First-principles data

According to rev-vdW-DF2, BaSr2Nb3O9 [P4/mmm] has an average volume per atom of 14 A^3/atom. According to Stillinger-Weber (force field), ordered Hg0.5Zn0.5Se [P3m1, No. 156] has an average volume per atom of 25 A^3/atom. According to PET-OMAD-S (machine-learned potential), KBiHf2O6 [Amm2, No. 38] (under 15 GPa pressure) has an average volume per atom of 13 A^3/atom. When Sn (I41/amd) is measured, the volume is 27.06 Å³/atom (298 K, diffraction). According to SCAN, simple cubic tin has an average volume per atom of 28 A^3/atom. Measurements on MoN (P63mc) find a volume of 10.01 Å³/atom (diffraction). According to PET-OMAD-S (machine-learned potential), δ-MoN [P63mc] has an average volume per atom of 10 A^3/atom. At the PBE level, MgTaOs2C4 [P4mm, No. 99] shows an average volume per atom of 12 A^3/atom. At the PET-OMat-S (machine-learned potential) level, CuAl3 [P4/mmm, No. 123] shows an average volume per atom of 15 A^3/atom. At the PET-OMAD-S (machine-learned potential) level, HfSiC2 [P63mc, No. 186] shows an average volume per atom of 13 A^3/atom. According to PBE, InAlSb2 [R3m] has an average volume per atom of 34 A^3/atom. In experiments on Zn (P63/mmc), the volume is 15.21 Å³/atom (diffraction). At the SevenNet-l3i5 (machine-learned potential) level, hcp zinc shows an average volume per atom of 15 A^3/atom. At the PBEsol level, Cs2SnPbI6 [P4/m, No. 83] shows an average volume per atom of 46 A^3/atom. According to vdW-DF-C09, CrVS4 [P-6m2, No. 187] has an average volume per atom of 16 A^3/atom. Experimentally, unstrained ZrS (P4/nmm) has a volume of 19.88 Å³/atom (diffraction). At the PBE level, zirconium monosulfide [P4/nmm, No. 129] (under biaxial strain of -1% in the (100) plane) shows an average volume per atom of 18 A^3/atom. Measurements on unstrained ZnIn2Se4 (I-4) find a volume of 26.60 Å³/atom (diffraction). According to PBEsol, zinc indium selenide [Aem2, No. 39] (under biaxial strain of +1.2% in the (001) plane) has an average volume per atom of 27 A^3/atom. According to optB88-vdW, Ca3La3Sn2 [Pmmm] has an average volume per atom of 33 A^3/atom. According to SevenNet-l3i5 (machine-learned potential), Zn2PCl [P-6m2] has an average volume per atom of 21 A^3/atom. According to PBE, B2 IrAl (under 7.5 GPa pressure) has an average volume per atom of 13 A^3/atom. According to LAK, RuGe [P63/mmc, No. 194] has an average volume per atom of 19 A^3/atom. Experimentally, unstrained TiCu (P4/nmm) has a volume of 14.22 Å³/atom (diffraction). According to PET-OMat-S (machine-learned potential), γ-TiCu (+0.75% [110] uniaxial strain) has an average volume per atom of 14 A^3/atom. At the rigid-ion Morse (force field) level, ordered Sn0.25Si0.75O2 [C2/m, No. 12] shows an average volume per atom of 9 A^3/atom. According to PBE, GeSiO4 [Cmmm] has an average volume per atom of 9 A^3/atom. At the r²SCAN level, TaV5CN5 [P3m1, No. 156] shows an average volume per atom of 9 A^3/atom. At the CHGNet 0.3.0 (machine-learned potential) level, Ta4MnS8 [P63/mmc, No. 194] shows an average volume per atom of 19 A^3/atom. At the SevenNet-l3i5 (machine-learned potential) level, Hf3P2S3 [P-62m] (+1.2% uniaxial strain along [11-20]) shows an average volume per atom of 19 A^3/atom. As measured, Au (Fm-3m) has a volume of 16.88 Å³/atom (293 K, diffraction). At the PBEsol level, gold shows an average volume per atom of 17 A^3/atom. Measurements on unstrained ZnGeN2 (Pna21) find a volume of 11.40 Å³/atom (diffraction). At the PBEsol level, ZnGeN2 [R-3m] (+1.5% biaxial strain in the (10-10) plane) shows an average volume per atom of 10 A^3/atom. In the lab, Ta2B (I4/mcm) shows a volume of 13.56 Å³/atom (diffraction). At the PBE level, ditantalum boride [P-3m1, No. 164] shows an average volume per atom of 15 A^3/atom. At the PBEsol+D3 level, LaInN2 [P4/mmm] (at 6 GPa) shows an average volume per atom of 15 A^3/atom. According to PBEsol, ordered MgSn0.5Si0.5As2 [I-4, No. 82] (under biaxial strain of -2% in the (110) plane) has an average volume per atom of 25 A^3/atom. According to PBEsol, RhCuAl4 [P4/mmm] (at 6 GPa) has an average volume per atom of 16 A^3/atom. At the PBEsol level, kesterite-type copper nickel tin sulfide (under biaxial strain of -2.25% in the (001) plane) shows an average volume per atom of 18 A^3/atom. At the r²SCAN level, Ti6SnSb [P-6m2, No. 187] (under 7.5 GPa pressure) shows an average volume per atom of 17 A^3/atom.